DFT results

When cubic WYRaRbO6 (F-43m) (temperature: 300) is calculated with r²SCAN, the c-axis lattice thermal conductivity at 300 K from the Boltzmann transport equation with r2SCAN is 5.02 W/m-K. When rhombohedral In3GeTe4 (R-3m) is calculated with r2SCAN+rVV10, the volume is 28.8 A^3/atom. We ran r2SCAN, intrinsic part, bands filled at 300 K on tetragonal Hf2Si (I4/mcm) and found that its spin Hall conductivity (r2SCAN) is -225 ħ/e S/cm and its collinear spin Hall conductivity from r2SCAN with spins parallel to the spin current is 110 ħ/e S/cm. We ran derived from Berry phases under strain for piezoelectricity (r2SCAN+U, with HSE06's ε∞) on triclinic CrMg3Na6Si2O12 (P1) and found that its clamped piezoelectric film sensing FoM is 16.0 GV/m. We ran r2SCAN+rVV10 on tetragonal In4MgN5 (I-4) and found that its K_0 is 133 GPa. We ran r2SCAN+rVV10 on monoclinic ZrTeSe2 (P21/m) and found that its K_0 is 37 GPa. We ran r2SCAN, with independent particles on tetragonal ordered Ga0.5Al0.5Bi (P-4m2) and found that its optical constant k of the film at 365 nm is 2.86 and its film refractive index at 365 nm is 3.97. We ran r2SCANh on rhombohedral Ni3TeO6 (R3) and found that its theoretical minimum vertical gap between the valence and conduction bands is 3.15 eV, its density is 6.45 g cm⁻³ and its energy relative to competing phases is -38 meV/atom. Measurements on Ni3TeO6 (R3) find a band gap of 2.6 eV (single crystal, optical transmittance). We ran r²SCAN on hexagonal ordered TaGe0.25Si1.75 (P6222) and found that its enthalpy of formation is -0.42 eV per atom. We ran r²SCAN on the (10-12) trigonal NiMg2O3 surface (P-3m1) and found that its surface energy γ is 1.10 J/m². We ran r²SCAN on the (110) monoclinic MoCa2O5 surface (C2) (remark: may be polar) and found that its surface energy γ is 0.62 J/m². We ran r2SCAN+U, with HSE06's ε∞ on rhombohedral HfNiO3 (R3c) and found that its static k value is 15.5. When orthorhombic Sc3LaTe6 (Cmc21) is calculated with HSE06, the volume is 34.0 A^3/atom. When cubic Ni3Hf3Sb4 (I-43d) is calculated with HSEsol, the volume is 17.9 A^3/atom. When tetragonal Pd2CoFe (P4/mmm) is calculated with r²SCAN, the density is 10.13 g cm⁻³, the energy relative to competing phases is 121 meV/atom, the cohesive energy is 4.41 eV per atom and the Fermi-level density of states is 0.72 per eV per atom. When rhombohedral ordered Hf0.5Zr0.5 (R-3m) is calculated with r2SCAN+D4, the density is 9.84 g cm⁻³, the energy relative to competing phases is 103 meV/atom and the Fermi-level density of states is 1.41 per eV per atom.